First-principles data

We ran PBE+D3(BJ) on tetragonal Sn2O (space group I4_1/amd) and found that its V/N is 20.0 Å³ per atom.
We ran PBEsol on rhombohedral AgNi3Li3O8 (space group R-3m) (at 5 GPa) and found that its V/N is 8.9 Å³ per atom.
When trigonal Ni2CoSi6 (space group P-3m1) (+0.75% biaxial strain in the (0001) plane) is calculated with GFN1-xTB (tight binding), the V/N is 14.5 Å³ per atom.
We ran MACE-MPA-0 (machine-learned potential) on monoclinic SnCuO3 (space group C2/m) and found that its softest optical mode frequency at q = 0 (negative if unstable) is 49.62 cm-1.
We ran RPBE on tetragonal Al4RhPt (space group P4/mmm) (+4.5% uniaxial strain along [100]) and found that its D(E) averaged from about 0.2 eV below to about 0.2 eV above E_F is 0.416 states/eV per atom.
We ran r2SCAN on cubic BiNbCaNaO6 (space group F-43m) and found that its V/N is 14.1 Å³ per atom.
When orthorhombic MnP (space group Pnma) (on the lattice of MnAs) is calculated with PBEsol, the D(E) averaged from about 0.4 eV below to about 0.4 eV above E_F is 0.663 states/eV per atom, the spin polarisation in the vicinity of the Fermi level is -42.04 % and the largest local magnetic moment (spin contribution) is 1.743 Bohr magnetons. As measured, unstrained MnP (Pnma) has an ordered moment of 1.29 μB (for Mn).
When orthorhombic Ga2TaSc (space group Pmn2_1) is calculated with PET-OMat-S (machine-learned potential), the shear modulus (VRH average) is 58.55 GPa, the E_VRH is 150.0 GPa, the highest phonon frequency at q = 0 for the cell used in the calculation is 264.1 cm-1, the Poisson's ratio (Voigt–Reuss–Hill average) is 0.281, the longitudinal sound speed in the polycrystalline material is 4.792 km/s and the polycrystalline transverse sound velocity is 2.643 km/s.
We ran Tersoff (force field) on hexagonal SiGe (space group P-6m2) and found that its V/N is 21.3 Å³ per atom.
When a two-dimensional (2D) nanosheet of HSnPSe3 is calculated with HSEsol, the VBM depth below vacuum is 5.76 eV.
When rhombohedral In2SeS (space group R3m) is calculated with PBE+D3, the bulk modulus B_0 is 28 GPa.
We ran optB88-vdW on SnGe5C2 (space group P3m1) and found that its ΔE_f is 1.04 eV per atom.